First-principles data

[MACE-MPA-0 (machine-learned potential)] Ti₂AgAu intermetallic in Pmm2, No. 25, superlattice with a 3 + 3 repeat: volume = 17.1 Å³ per atom
[r2SCAN] Sr3MgSe4 in P4/mmm: energy of formation = -2.06 eV per atom
[r2SCAN] Ta₄ReWMnCr in Pmm2, No. 25, superlattice with a 1 + 1 repeat: energy of formation = -0.14 eV per atom
[r2SCAN-L] TaNi₃Al₂ intermetallic in P4/mmm, No. 123: density of states within about 0.4 eV of the Fermi level = 0.666 states/eV per atom
[MGGAC] B₂AsP in P-4m2, No. 115, superlattice with a 3 + 3 repeat: mean electron mass = 0.33 electron masses
[PBEsol] ZrGeO4 in I41/a: volume = 10.4 Å³ per atom [measured: volume = 10.41 Å³/atom (diffraction)]
[HSE06] RbInAsH in P6₃mc, No. 186: density = 4.311 g/cm³, mean distance to the nearest neighbour = 2.286 Å, lattice constant a = 4.346 Å, lattice constant c = 13.01 Å, mean distance from In to its nearest neighbour = 1.828 Å
[r2SCAN] A15 Mo₃Ir: theoretical band gap = 0.00 eV [measured: band gap = 0 eV (a metal, no gap)]
[PBEsol] Co₂PtPdCuSi in P-4m2, No. 115, superlattice with a 2 + 2 repeat: density of states within about 0.4 eV of the Fermi level = 1.025 states/eV per atom, spin polarisation near the Fermi level = -62.77 %, largest spin moment on one atom = 1.873 μB
[PET-OMat-S (machine-learned potential)] antifluorite magnesium silicide: bulk modulus = 61 GPa [measured: bulk modulus = 55 GPa]
[r2SCAN+D3(BJ)] YLuH2ClI3 in P3m1, 2 + 2 superlattice: mean electron mass = 1.31 electron masses
[r2SCAN] RuInSn intermetallic in P4/mbm, No. 127, superlattice with a 1 + 1 repeat: density = 9.120 g/cm³, mean distance to the nearest neighbour = 2.760 Å, lattice constant a = 6.402 Å, lattice constant c = 5.946 Å, mean distance from Sn to its 15 nearest neighbours = 3.311 Å, mean distance from In to its 15 nearest neighbours = 3.330 Å